Calculated properties

With r²SCAN+rVV10, we obtain for a free-standing 2D crystal of SnGeSeTe [Pm, monoclinic] (1 layer) a calculated lowest direct band-gap energy E_dir of 1.094 eV.
With DFT-r2SCAN, we obtain for B3PAs2 [Imm2] an a of 3.323 angstrom, a b-axis length of 9.969 angstrom and a lattice parameter c of 4.702 angstrom.
Calculations on a free-standing 2D crystal of HfS₂ [P6₃/mmc, hexagonal] (1 layer) with PBE+D3(BJ) yield a mean nearest-neighbour distance of 2.560 angstrom, a separation of the outermost nuclei along the surface normal of 3.136 angstrom and an a of 3.505 angstrom.
With DFT-r2SCAN, we obtain for a (112̄0) slab of ordered AlSb₀.₅P₀.₅ [R3m, rhombohedral] (8.2 Å film) an ionisation energy of 5.38 eV.
With HSEsol, we obtain for a (0001) slab of ilmenite-type MgGeO₃ [R3̄, rhombohedral] (9.2 Å film) a calculated lowest direct band-gap energy E_dir of 5.599 eV. Experiment gives bulk MgGeO3 (Pbca) an optical gap of 5.68 eV (polycrystal, 295 K, diffuse reflectance).
Calculations on a neutral Sn vacancy in InSnPBr [R3m, rhombohedral] (28-atom cell, from the pure elements) with SevenNet-l3i5 (machine-learned potential) yield an E_form of 0.31 eV.
Calculations on O incorporated on the F sublattice in MgF₂ [P3₁21, trigonal] (5.56% O) with HSE06@PBE yield a calculated HOMO-LUMO gap of 3.874 eV, a total magnetic moment per cell of 1 Bohr magnetons and a largest local spin magnetic moment μ_spin of 0.520 Bohr magnetons.
With vdW-DF-cx, we obtain for RbK₂AgCr₂O₈ [P3̄m1, trigonal] a calculated E_g of 2.34 eV.